CdI2-type tin diselenide, two-dimensional (2D) nanosheet, 1 layer | DFT (LDA) | theoretical minimum direct band gap: 1.080 eV; vs experimental value: bulk SnSe2 (CdI2 type, P-3m1): smallest direct gap = 1.62 eV (single crystal, 300 K, forbidden direct transitions, optical absorption edge)
AuLiI4 (P21/c, monoclinic), two-dimensional (2D) nanosheet, 2 layers | PBEsol+D3 | theoretical minimum direct band gap: 0.653 eV
cubic SbNa3(110), 10.7 Å film | HSE06@PBE | theoretical minimum direct band gap: 0.760 eV; vs experimental value: SbNa3 (hexagonal, P63/mmc): band gap = 1.1 eV (n-type photocathode)
InGaSe2 (P63mc) | r2SCAN+rVV10 | theoretical minimum direct band gap: 0.799 eV
Zn5HgTe6(010) (Cm, monoclinic), 6.5 Å film | PBEsol+D3 | theoretical minimum direct band gap: 1.836 eV
Al2GaInO6(10-10) (P-3m1, trigonal), 11.0 Å film | DFT-PBEsol | theoretical minimum direct band gap: 1.712 eV
In2GaAlN4 (Cm), (010) surface, 5.0 Å film | HSE06@PBE | theoretical minimum direct band gap: 1.594 eV
TiO2-II (Pbcn) | DFT-r2SCAN | theoretical minimum direct band gap: 3.052 eV; vs experimental value: TiO2 (anatase, I41/amd): smallest direct gap = 3.98 eV (experiment quoted from earlier work)
fluorite-type lead fluoride(111), 13.6 Å film | DFT-PBE | theoretical minimum direct band gap: 4.371 eV; vs experimental value: bulk PbF2 (cubic, Fm-3m): band gap = 5.0 eV
hexagonal cesium cadmium bromide(10-10), 13.2 Å film | revTPSS | theoretical minimum direct band gap: 3.386 eV; vs experimental value: bulk CsCdBr3 (P63/mmc): optical gap = 4.1 eV (experimental value quoted from earlier work)
PbGeO2 (Pc, monoclinic), two-dimensional (2D) nanosheet, 1 layer | HSE06@PBE | theoretical minimum direct band gap: 3.771 eV
wurtzite InN (P63mc), (11-20) surface, 9.0 Å film | HSEsol | theoretical minimum direct band gap: 1.119 eV; vs experimental value: bulk InN (P63mc): band gap = 0.7 eV (300 K, direct)
ZnCd2MgTe4(010) (Cm, monoclinic), 6.9 Å film | PBE0@PBE | theoretical minimum direct band gap: 3.089 eV
Li2SnN2 (P-3m1), (10-11) surface, 5.0 Å film | HSE06@PBE | theoretical minimum direct band gap: 2.211 eV
Li2HCl(10-10) (R-3m, rhombohedral), 6.7 Å film | DFT-PBEsol | theoretical minimum direct band gap: 2.961 eV
TiS2 (I-42d) | HSE03 | theoretical minimum direct band gap: 2.455 eV
PtNa2C2(11-20) (P-3m1, trigonal), 4.5 Å film | DFT-r2SCAN | theoretical minimum direct band gap: 0.954 eV
ordered W0.5Mo0.5S2 (Cm, monoclinic), two-dimensional (2D) nanosheet, 1 layer | PBE+D3(BJ) | theoretical minimum direct band gap: 1.815 eV; vs experimental value: bulk W0.5Mo0.5S2 (alloy, 2H, P63/mmc): smallest direct gap = 1.94 eV (80 K, reflectance spectroscopy)
vacancy-ordered double perovskite cesium hexachloroplumbate(IV) | DFT-PBEsol | theoretical minimum direct band gap: 1.383 eV
Sb2Se3 (antimony selenide) (Pnma, orthorhombic), two-dimensional (2D) nanosheet, 1 layer | r2SCAN0 | theoretical minimum direct band gap: 2.102 eV; vs experimental value: bulk Sb2Se3 (orthorhombic, Pnma): smallest direct gap = 1.17 eV (298 K)
ordered Mg0.5Zn0.5O(10-10) (R-3m, rhombohedral), 4.4 Å film | HSE06@PBE | theoretical minimum direct band gap: 2.502 eV; vs experimental value: Mg0.5Zn0.5O (alloy, P63mc): band gap = 4.5 eV (film)
Hf2N2O (I4/mmm, tetragonal) | HSE06@PBE | theoretical minimum direct band gap: 3.482 eV
Ta2O5 (tantalum pentoxide) (Cmmm, orthorhombic) | HSE06@PBE | theoretical minimum direct band gap: 4.580 eV; vs experimental value: Ta2O5 (Amm2): band gap = 4.0 eV (powder, diffuse reflectance)
NaBiF4 (R-3m), (11-20) surface, 4.1 Å film | PBE0@PBE | theoretical minimum direct band gap: 6.717 eV